Computed values

- InBN2 in R3: PBE+D3(BJ) cell length a 5.127 Å, c-axis length 19.64 Å, ρ 5.137 g/cm^3, mean distance to the closest neighbouring atom 1.635 Å
- PdNiTe₄ in #10, (001) biaxial strain, ε = +1.5%: PBE+D3(BJ) cell length a 5.149 Å, b 3.989 Å, c-axis length 6.787 Å, ρ 8.048 g/cm^3, mean distance to the closest neighbouring atom 2.611 Å, shortest bond length from Pd to its first coordination sphere 2.698 Å
- BaSrTi₂O₆ in #225, (111) biaxial strain, ε = +3%: DFT-PBE cell length a 8.099 Å, ρ 5.216 g/cm^3, mean distance to the closest neighbouring atom 2.184 Å, shortest bond length from Ba to its first coordination sphere 2.821 Å, maximum distance from Ba to its first-shell neighbors 2.905 Å, out-of-plane strain ε⊥ for the (111) orientation -1.523 %
- NaYBi6 in P4/mmm: DFT-PBEsol cell length a 4.824 Å, c-axis length 9.985 Å, ρ 9.758 g/cm^3, mean distance to the closest neighbouring atom 3.411 Å, shortest bond length from Y to its first coordination sphere 3.411 Å, maximum distance from Y to its first-shell neighbors 3.459 Å
- Y₂Mn₁₂P₇ in #174: DFT-PBE cell length a 9.282 Å, c-axis length 3.599 Å
- ZrWS₄ in #187, (0001) biaxial strain, ε = +1%: PBE+D3(BJ) cell length a 3.361 Å, c-axis length 12.02 Å, ρ 5.694 g/cm^3, mean distance to the closest neighbouring atom 2.492 Å, shortest bond length from S to its first coordination sphere 2.456 Å, maximum distance from S to its first-shell neighbors 2.528 Å
- ordered Zr₀.₂₅Ti₀.₇₅Si in #36, (100) biaxial strain, ε = -1.5%: DFT-r2SCAN cell length a 7.431 Å, b 10.02 Å, c-axis length 6.554 Å, ρ 4.727 g/cm^3, mean distance to the closest neighbouring atom 2.484 Å, shortest bond length from Zr to its first coordination sphere 2.612 Å
- In₂Sc₄AlN₇ in #44: DFT-PBE cell length a 3.192 Å, b 4.565 Å, c-axis length 22.27 Å, ρ 5.470 g/cm^3, mean distance to the closest neighbouring atom 2.212 Å
- Ge₂Bi₂Te₅ in #8, (010) biaxial strain, ε = -1%: DFT-PBEsol cell length a 13.41 Å, b 6.103 Å, c-axis length 9.470 Å, ρ 7.215 g/cm^3, mean distance to the closest neighbouring atom 2.872 Å, shortest bond length from Te to its first coordination sphere 2.747 Å; vs expt.: unstrained Ge2Bi2Te5 (trigonal, P-3m1): density 7.17 g/cm³ (293 K, from X-ray cell)
- SrAl₂HfO₆ in #44: DFT-PBEsol cell length a 5.308 Å, b 7.416 Å, c-axis length 5.209 Å, ρ 6.738 g/cm^3, mean distance to the closest neighbouring atom 1.952 Å
- paraelectric LiNbO3 in R-3c, at 5 GPa: DFT-PBEsol cell length a 5.132 Å, c-axis length 13.50 Å, ρ 4.785 g/cm^3, mean distance to the closest neighbouring atom 1.933 Å, shortest bond length from O to its first coordination sphere 1.924 Å, maximum distance from O to its first-shell neighbors 1.968 Å; vs expt.: LiNbO3 (R-3c) at ambient pressure: a = 5.138, c = 13.499 Å (diffraction); LiNbO3 (R3c) at ambient pressure: density 4.635 g/cm³ (single crystal, near-stoichiometric composition)
- Ge2N2O in Cmc21: DFT-PBEsol cell length a 9.343 Å, b 5.784 Å, c-axis length 5.128 Å, ρ 4.536 g/cm^3, mean distance to the closest neighbouring atom 1.791 Å; vs expt.: a = 9.312, b = 5.755, c = 5.105 Å (time-of-flight neutron diffraction, on the paper's own axes)
- Pb₂ZrTiO₆ in #107, (001) biaxial strain, ε = -1%: DFT-PBEsol cell length a 5.604 Å, c-axis length 8.449 Å, ρ 8.128 g/cm^3, mean distance to the closest neighbouring atom 2.034 Å, shortest bond length from Zr to its first coordination sphere 1.926 Å, maximum distance from Zr to its first-shell neighbors 2.429 Å
- Sn₂Ge₂SSe₂Te in #6, external pressure of 3 GPa: rev-vdW-DF2 cell length a 4.399 Å, b 4.004 Å, c-axis length 22.04 Å, ρ 5.993 g/cm^3, mean distance to the closest neighbouring atom 2.643 Å, shortest bond length from Se to its first coordination sphere 2.549 Å
- Ga2NP in P3m1: DFT-r2SCAN cell length a 3.525 Å, c-axis length 11.59 Å, ρ 4.910 g/cm^3, mean distance to the closest neighbouring atom 2.084 Å
- M'-type GdTaO₄, (001) biaxial strain, ε = +3%: DFT-PBEsol cell length a 5.310 Å, b 5.640 Å, c-axis length 5.226 Å, ρ 8.599 g/cm^3, mean distance to the closest neighbouring atom 1.994 Å, shortest bond length from O to its first coordination sphere 1.890 Å; vs expt.: GdTaO4 (P2/c): a = 5.17 Å (on the paper's own axes)
- Ba₂CuCrF₈ in #69, (100) biaxial strain, ε = +0.75%: DFT-PBE cell length a 8.700 Å, b 8.594 Å, c-axis length 11.27 Å, ρ 4.274 g/cm^3, mean distance to the closest neighbouring atom 2.077 Å, shortest bond length from F to its first coordination sphere 1.937 Å
- MoFe2B4 in Immm, -1.5% uniaxial strain along [010]: DFT-PBEsol cell length a 2.983 Å, b 3.022 Å, c-axis length 12.57 Å, ρ 7.350 g/cm^3, mean distance to the closest neighbouring atom 1.941 Å, shortest bond length from B to its first coordination sphere 1.790 Å; vs expt.: MoFe2B4 (Immm): a = 2.987, b = 3.097, c = 12.75 Å (single crystal, 293 K, single-crystal X-ray diffraction, on the paper's own axes)
- Tm in #194: DFT-PBE cell length a 3.652 Å, c-axis length 5.929 Å, ρ 8.192 g/cm^3, mean distance to the closest neighbouring atom 3.638 Å; vs expt.: a = 3.54, c = 5.56 Å (hcp, 298 K), density 9321 kg/m³ (293 K)
- MoReS₄ in #187: PBE+D3(BJ) cell length a 3.144 Å, c-axis length 11.94 Å, ρ 6.671 g/cm^3, mean distance to the closest neighbouring atom 2.398 Å
- LiNbS₃ in #161: DFT-r2SCAN cell length a 6.299 Å, c-axis length 17.05 Å, ρ 3.334 g/cm^3, mean distance to the closest neighbouring atom 2.349 Å
- La3In4Cl in I4/mcm: DFT-PBEsol cell length a 8.623 Å, c-axis length 11.64 Å, ρ 6.993 g/cm^3, mean distance to the closest neighbouring atom 2.977 Å, shortest bond length from Cl to its first coordination sphere 2.910 Å, maximum distance from Cl to its first-shell neighbors 3.240 Å
- Pb₂GeSe₃ in #156: DFT-PBEsol cell length a 4.169 Å, c-axis length 20.69 Å, ρ 7.718 g/cm^3, mean distance to the closest neighbouring atom 2.934 Å
- V₂CN in #164, -1% uniaxial strain parallel to [0001]: DFT-PBEsol cell length a 2.783 Å, c-axis length 10.38 Å, ρ 6.099 g/cm^3, mean distance to the closest neighbouring atom 2.062 Å, shortest bond length from V to its first coordination sphere 2.054 Å, maximum distance from V to its first-shell neighbors 2.072 Å